DFT results

Compound; Space group; Case; Functional; Remark; Volume [Å³/atom]; experiment
monoclinic Cu₃AuIn₅Sn₃; Cm; -; SevenNet-0 (machine-learned potential); -; 22.9; -
LiCd2InSe4; I-42m; +3% biaxial strain in the (001) plane; r2SCAN; -; 28.1; -
hexagonal TeO₃ (tellurium trioxide); P6₃22; -; r2SCAN; -; 10.9; TeO3 (R-3c): volume = 11.27 Å³/atom (diffraction)
orthorhombic Ta₃C; Cmcm; -; r2SCAN; -; 14.4; -
D019 trititanium aluminide; -; -0.5% (112̄0) biaxial strain; r2SCAN+D3(BJ)-ATM; -; 16.2; unstrained Ti3Al (P63/mmc): volume = 16.72 Å³/atom (300 K, diffraction)
spinel silicon nitride; -; ε_[110] = +1.6%, uniaxial; PET-OMAD-S (machine-learned potential); -; 8.4; unstrained Si3N4 (P63/m): volume = 10.40 Å³/atom (295 K, diffraction)
tetragonal Nb₈Cu; I4/mmm; -; GFN1-xTB (tight binding); -; 18.5; -
tetragonal MnCoNbSi₂; I4̄m2; -; SOGGA; not the ground state; 12.8; -
rhombohedral Hf₄Mo; R3̄m; -; PET-OMat-S (machine-learned potential); -; 20.7; -
orthorhombic InAl₅PAs₅; Pmm2; -; HSE06; -; 23.3; -
HfTiRhAg3; P4mm; -; PBEsol; -; 16.7; -
6H-zinc sulfide; P6₃mc; ε_[112̄0] = +3%, uniaxial; HSE06; -; 20.1; unstrained ZnS (4-layer polytype, P63mc): volume = 19.81 Å³/atom (diffraction)